First-principles data

Ca3LuNP2 in Immm was studied in DFT (PBEsol), where its volume equals 21 Å³/atom.
Within AM05, Ag5Sn in No. 155 is found to have a volume of 18 Å³/atom.
Within DFT (PBEsol), Mn3Al2B2 in No. 65 (spins alternating (001) planes) is found to have a volume of 10 Å³/atom.
SnSeTe in C2/m was studied in rVV10, where its volume equals 30 Å³/atom.
La4Bi3Te in No. 13 (+0.5% biaxial strain in the (100) plane) was studied in MACE-MPA-0 (machine-learned potential), where its volume equals 37 Å³/atom.
Nb3CoNi2Si3 in No. 156 (+1% biaxial strain in the (0001) plane) was studied in DFT (r2SCAN), where its volume equals 15 Å³/atom.
Within OFR2, Zn4Te3S in No. 38 is found to have a volume of 27 Å³/atom.
AgBi2S3Cl in No. 11 (-1% biaxial strain in the (001) plane) was studied in DFT (PBEsol), where its volume equals 22 Å³/atom. In the lab, unstrained AgBi2S3Cl (P21/m) shows a volume of 23.39 Å³/atom (diffraction).
Y6WS12 in No. 148 was studied in hybrid DFT (HSE06), where its volume equals 23 Å³/atom.
Ti4Mo3 in Cm (-1% biaxial strain in the (010) plane) was studied in DFT (r2SCAN), where its volume equals 16 Å³/atom.
Sc2Te3 in Fddd (+1.5% biaxial strain in the (100) plane) was studied in DFT (r2SCAN), where its volume equals 31 Å³/atom. Experimentally, unstrained Sc2Te3 (Fddd) has a volume of 29.41 Å³/atom (298 K, diffraction).
Within r²SCAN+D3(BJ), Nb2Ta2S5Se3 in No. 156 (at 3 GPa) is found to have a volume of 19 Å³/atom.
TaAs in I41md (-1% uniaxial strain along [100]) was studied in PET-OMat-S (machine-learned potential), where its volume equals 18 Å³/atom.
Within MACE-MPA-0 (machine-learned potential), La3LuSc2O9 in No. 156 is found to have a volume of 14 Å³/atom.
Ir3Ge in No. 221 was studied in rVV10, where its volume equals 15 Å³/atom.
Within DFT (PBEsol), Zr2CoPtCu2Ga2 in P-4m2 is found to have a volume of 15 Å³/atom.
Within DFT (r2SCAN), NbW8 in No. 139 (-1.5% biaxial strain in the (001) plane) is found to have a volume of 16 Å³/atom.
HgZn3S2Se2 in No. 160 (-1% biaxial strain in the (0001) plane) was studied in hybrid DFT (HSE06), where its volume equals 23 Å³/atom.
Within DFT (r2SCAN), AgPt7 in No. 166 (at 2.5 GPa) is found to have a volume of 15 Å³/atom.
Within DFT (r2SCAN), Ca2HfNbSe6 in P4/mmm is found to have a volume of 27 Å³/atom.
Ba2DyBiO6 in No. 225 was studied in PET-OMat-S (machine-learned potential), where its volume equals 17 Å³/atom. In experiments on it, the volume is 15.81 Å³/atom (diffraction).
Tl2PdF3I in No. 38 was studied in DFT (PBEsol), where its volume equals 22 Å³/atom.
Within PET-MAD-S 1.6 (machine-learned potential), Ag2CuIn4 in No. 12 (at 1 GPa) is found to have a volume of 21 Å³/atom.
Within DFT (PBEsol), CoAuSn6 in No. 148 is found to have a volume of 23 Å³/atom.